With PBE, we obtain for Sn substituting for Si in stishovite (SiO2) (P42/mnm) (1 in 16) a unit cell dimension a of 4.274 Å, a cell parameter along the c axis of 2.731 Å, a mean dopant–neighbour distance over the 6 closest atoms of 1.995 Å and a volumetric strain based on volume per atom of 3.356 %.
With r2SCAN+D3(BJ), we obtain for ordered MoS1.5Se0.5 (Cm, no. 8) a unit cell dimension a of 12.60 Å, a unit-cell parameter b of 3.204 Å, a cell parameter along the c axis of 5.545 Å, a mass density of 5.502 g cm⁻³, an average nearest-neighbour interatomic distance of 2.419 Å and a β angle of the conventional unit cell of 98.28 deg.
With PBEsol, we obtain for Hg2MgSTe2 (Imm2) a unit cell dimension a of 4.471 Å, a unit-cell parameter b of 4.478 Å, a cell parameter along the c axis of 18.31 Å, a mass density of 6.458 g cm⁻³, an average nearest-neighbour interatomic distance of 2.661 Å and a shortest interatomic distance of 2.491 Å.
Calculations on monoclinic copper germanium sulfide with PBE yield a unit cell dimension a of 6.492 Å, a unit-cell parameter b of 11.31 Å, a cell parameter along the c axis of 6.535 Å, a mass density of 4.335 g cm⁻³, an average nearest-neighbour interatomic distance of 2.275 Å and a β angle of the conventional unit cell of 109.2 deg. Measurements on Cu2GeS3 (Cc) find a = 6.449, b = 11.319, c = 6.428 Å (on the paper's own axes) and a density of 4.36 g/cm³.